DFT results

monoclinic yttrium scandium indium nitride (YSc$_6$InN$_8$) (space group #12), (001) in-plane biaxial strain of +3%; DFT (PBEsol); length of lattice vector a: 10.49 Å; lattice parameter b: 4.699 Å; c lattice constant: 8.974 Å; mass density: 4.937 g/cm3; average nearest-neighbor distance ⟨d$_{NN}$⟩: 2.228 Å; minimum first-shell distance around Y: 2.274 Å
monoclinic SnSiO$_4$ (space group #5); SevenNet-l3i5 (machine-learned potential); formation enthalpy: -2.03 eV atom⁻¹
trigonal Pt$_5$S$_7$Se$_3$ (space group #156), ordered, space group P3m1, 20% unlike pairs; DFT (PBE) (remark: doubtful: it includes the strain energy of another functional's geometry); formation enthalpy: -0.35 eV atom⁻¹
Ga5NP3As (space group Imm2); DFT (PBEsol); hole eff. mass (directional harmonic avg.): 0.150 m_e; Hill shear modulus: 54.14 GPa; E$_{VRH}$: 135.9 GPa; Poisson's ratio (Hill): 0.255; H$_V$ (empirical estimate): 8.175 GPa
trigonal copper gallium aluminum oxide (Cu$_2$GaAlO$_4$) (space group #164); SevenNet-l3i5+D3(BJ) (machine-learned potential); lowest zone-center optical phonon frequency (negative if imaginary): 57.96 cm^-1
tetragonal niobium tungsten oxide (NbWO$_5$) (space group #107); DFT (PBEsol); V/N: 18.3 A^3/atom
magnesium iodide (MgI$_2$), nanosheet, in-plane uniaxial ε = -1.6%, ⊥ shortest lattice translation; DFT (PBEsol); average nearest-neighbor distance ⟨d$_{NN}$⟩: 2.888 Å; out-of-plane distance between the outermost atoms: 3.354 Å; minimum first-shell distance around I: 2.888 Å; longest center-to-vertex distance in the I coordination polyhedron: 2.910 Å; in-plane transverse strain: 0.454 %
tetragonal GeSc$_2$Se$_2$Te$_2$ (space group #119), uniaxially strained by +2.25% along [100], zero transverse strain; DFT (r2SCAN); average nearest-neighbor distance ⟨d$_{NN}$⟩: 2.796 Å; minimum first-shell distance around Se: 2.735 Å; longest center-to-vertex distance in the Se coordination polyhedron: 2.904 Å
tungsten telluride (WTe$_2$), nanosheet; DFT (PBEsol); electron affinity (EA): 3.58 eV
hexagonal MoSbF (space group #187); PBE+D3(BJ); mass density: 7.231 g/cm3; average nearest-neighbor distance ⟨d$_{NN}$⟩: 2.529 Å; length of lattice vector a: 3.109 Å; c lattice constant: 12.99 Å; average of the 9 shortest interatomic distances from the Sb site: 3.009 Å
rhombohedral ruthenium nickel germanide (RuNiGe$_4$) (space group #166), (11$\bar{2}$0) in-plane biaxial strain of +3%; DFT (PBEsol); out-of-plane strain normal to (11$\bar{2}$0): -4.324 %
tetragonal Fe-Co-Pt compound FeCoPt (space group #107), cell parameters taken from FeCoNi; DFT (LDA); DOS within ~0.2 eV of E$_F$: 1.663 states/eV per atom; ⟨v$_F$⟩: 2.711 10⁵ m/s; spin polarization near the Fermi level: 24.23 %; largest atomic spin magnetic moment: 1.791 Bohr magnetons
monoclinic CsHSO₄; PBE+D3(BJ); V/N: 15.9 A^3/atom; vs expt.: volume 16.35 Å³/atom (diffraction)
MgMn6Ga6 (space group P6/mmm); MACE-MPA-0 (machine-learned potential); elastic stiffness coefficient c$_{44}$: 36.95 GPa; Poisson's ratio (Hill): 0.271; longitudinal sound velocity v$_l$ (polycrystalline): 4.560 km s⁻¹; v$_t$ (polycrystal): 2.557 km s⁻¹; Θ$_D$ (elastic): 345.0 K
CoCrS$_2$Cl$_2$, nanosheet; optB88-vdW (remark: doubtful); DOS within ~0.2 eV of E$_F$: 0.237 states/eV per atom; spin polarization near the Fermi level: 24.67 %
monoclinic osmium gallium phosphide (Os$_2$GaP) (space group #4); DFT (PBE); mass density: 13.80 g/cm3; average nearest-neighbor distance ⟨d$_{NN}$⟩: 2.355 Å; length of lattice vector a: 4.850 Å; lattice parameter b: 4.878 Å; c lattice constant: 4.913 Å; lattice parameter β (conventional cell): 95.04 °
K2NiF4-type Ba$_2$PbO$_4$; DFT (PBE); lowest zone-center optical phonon frequency (negative if imaginary): 62.53 cm^-1
orthorhombic magnesium zinc sulfide (MgZn$_3$S$_4$) (space group #25); LAK; CBM effective mass: 0.24 m_e
C (space group Fd-3m), +1.5% biaxial strain in the (001) plane; DFT (LDA); V/N: 5.7 A^3/atom; vs expt.: unstrained C (Fd-3m): volume 5.67 Å³/atom (313 K, diffraction)
trigonal BVCSn (space group #156); revTPSS; DOS within ~0.2 eV of E$_F$: 0.537 states/eV per atom; ⟨v$_F$⟩: 2.500 10⁵ m/s
B2 PtAl (space group #221); DFT (PBE); DOS within ~0.2 eV of E$_F$: 0.340 states/eV per atom; ⟨v$_F$⟩: 9.362 10⁵ m/s
trigonal Al$_2$NP (space group #156), shear strain of +4.5% between the [0001] and [1$\bar{1}$00] directions; PET-OMat-S (machine-learned potential); lowest zone-center optical phonon frequency (negative if imaginary): 152.0 cm^-1
monoclinic PbGeSi$_{10}$ (space group #8); DFT (PBEsol); V/N: 21.5 A^3/atom
rhombohedral Pd-Pt-Ni compound PdPtNi$_2$ (space group #166); EAM (force field); V/N: 12.9 A^3/atom